First-principles data

| formula | symmetry | system | theory | remark | computed E_gap [eV] | measured |
|---|---|---|---|---|---|---|
| orthorhombic Y2PdSi | Amm2 | - | GGA-PBEsol | - | 0.0 | - |
| Au2AgNiIn2 | C2 | +2% biaxial strain in the (010) plane | PBEsol+DMFT | - | 0.0 | - |
| trigonal CsNaPH | P3m1 | - | TPSS | - | 1.4 | - |
| tetragonal Ti4Zn | I4/mmm | - | HSE | doubtful: it relaxed to a cell whose proportions differ from the given one's by over 8% | 0.0 | - |
| hexagonal HfZrAl | P63/mmc | - | BEEF-vdW | - | 0.0 | - |
| triclinic AuBr3 (auric bromide) | P-1 | - | DD-RSH-CAM | - | 2.1 | - |
| hexagonal KBeAs | P-6m2 | - | GGA-PBEsol | - | 0.9 | - |
| zinc-blende SiGe | F-43m | at 3 GPa | TASK | - | 1.0 | Si0.5Ge0.5 (alloy, amorphous): optical gap = 1.43 eV (film, hydrogenated a-Si,Ge:H, about 50 at.% Ge, magnetron sputtered, Tauc plot) |
| alpha-beryllium monoxide | - | +2% uniaxial strain along [11-20] | DFT-LDA | - | 7.5 | unstrained BeO (P63mc): band gap = 10.5 eV |
| RbTlPb2Cl6 | R3 | on the lattice of KTlPb2Cl6 | r2SCANh | - | 3.9 | - |
| BaAs2O4 | R-3m | - | HSE06+D3 | - | 3.3 | - |
| Na2PtI2Br4 | P-1 | - | rVV10 | - | 1.0 | - |
| monoclinic InGaS2 | P21/m | - | HISS | - | 1.6 | - |
| wolframite-type magnesium wolframate | P2/c | - | HSE | - | 4.8 | band gap = 4.95 eV (77 K, excitation threshold of thermally stimulated luminescence) |
| trigonal RbPdO6Br | P312 | - | evGW0@PBEsol | - | 3.4 | - |
| rock-salt NaF | Fm-3m | -3% biaxial strain in the (111) plane | r²SCAN | - | 7.5 | unstrained NaF (Fm-3m): band gap = 11.5 eV |
| orthorhombic Pd5Pt | Cmmm | - | HSE | - | 0.0 | - |
| t-hafnium(IV) oxide | - | -3.6% biaxial strain in the (001) plane, other dimensions held | BEEF-vdW | - | 4.8 | unstrained HfO2 (phase not stated): band gap = 5.68 eV |
| trigonal Ti3Nb3Al2C4 | P-3m1 | - | HSE | - | 0.0 | - |
| monoclinic Sc2Se3 (scandium sesquiselenide) | P21/m | - | ωB97X | - | 6.3 | Sc2Se3 (Fddd): band gap = 2.13 eV |
| monoclinic Cu2Al2S3Te | C2 | +0.75% biaxial strain in the (100) plane | HSE | - | 2.4 | - |
| hexagonal Ca3Mg3In2 | P-62m | - | PBEsol+D3 | - | 0.0 | - |
| tetragonal LaSbO4 (lanthanum orthoantimonate) | I41/a | - | HSE | - | 4.6 | - |
| monoclinic Ag2CdGeSe2Te2 | C2 | - | HISS | - | 1.1 | - |